Simulation summary

At the DFT-HSE06 level, rock-salt cobalt(II) oxide (Fm-3m, no. 225) shows a calculated band-gap energy of 3.52 eV.
At the revTPSS level, 1T-iron(II) iodide (remark: in its own antiferromagnetic order) shows a net magnetization of 0.00 Bohr magnetons per atom.
According to BLYP, half-Heusler HfCoSb has an incompressibility of 123 GPa.
According to vdW-DF-cx, K4Si23 (Pm-3n, no. 223) has a longitudinal elastic wave velocity of 7.72 km/s, a transverse acoustic velocity of 4.61 km/s and a Debye temperature of 558 K. In the lab, K4Si23 (Pm-3n) shows a Debye temperature of 577 K (type-I clathrate).
According to RPBE, vacancy-ordered double perovskite Cs2TeBr6 (Fm-3m) has an enthalpy of formation of -1.10 eV per atom.
At the AM05 level, K2Mn(SO4)2·2H2O (P-1, no. 2) shows a spin magnetic moment μ_S on the manganese atom of 4.16 μB.
According to DFT-PBEsol, tetragonal CsAuBr3 perovskite has a lattice parameter a of 7.640 angstrom and a c-axis lattice parameter of 11.294 angstrom. As measured, CsAuBr3 (I4/mmm) has a = 7.787 Å (tetragonal distorted perovskite, single crystal, 298 K, single-crystal X-ray diffraction).
According to DFT-r2SCAN, Ba2ZrS4 (I4/mmm) has a cell volume per atom of 28.1 Å³ per atom.
According to DFT-r2SCAN, red bronze KMo3O9 (C2/m, no. 12) has an enthalpy of formation of -2.15 eV per atom.
According to DFT-r2SCAN, CdI2-type cobalt(II) bromide has an elastic stiffness constant C33 of 12.5 GPa, an elastic stiffness constant C44 of 3.2 GPa and an elastic stiffness constant C66 of 21.4 GPa.
At the r2SCAN-L level, CsSmGeSe4 (P2_12_12_1, no. 19) shows a lattice parameter a of 6.796 angstrom, a unit cell dimension b of 7.137 angstrom and a c-axis lattice parameter of 18.475 angstrom. Measurements on it find a = 6.707, b = 7.067, c = 18.334 Å (298 K, diffraction, on the paper's own axes).
At the RPBE level, cristobalite-type boron phosphate (I-4, no. 82) shows a low-frequency dielectric constant of 5.1.
At the revTPSS level, rhombohedral titanium trifluoride (R-3c, no. 167) shows an enthalpy of formation of -3.29 eV per atom. In the lab, it shows a formation enthalpy of -1435 kJ/mol (298 K).
According to r2SCAN+D3, EuCdGeS4 (Ama2, no. 40) has a spin magnetic moment μ_S on the europium atom of 6.83 μB.
According to PBE0, Sr2Bi2O5 (Pnma, no. 62) has a lattice parameter a of 14.553 angstrom, a unit cell dimension b of 6.167 angstrom and a c-axis lattice parameter of 7.673 angstrom. Experiment gives Sr2Bi2O5 (Pnma) a = 14.293, b = 6.172, c = 7.651 Å (XRD, on the paper's own axes).
According to r2SCAN+D3, rhombohedral antimony telluride (R-3m, no. 166) has an elastic stiffness constant C33 of 32.7 GPa, an elastic stiffness constant C44 of 20.5 GPa and an elastic stiffness constant C66 of 29.1 GPa.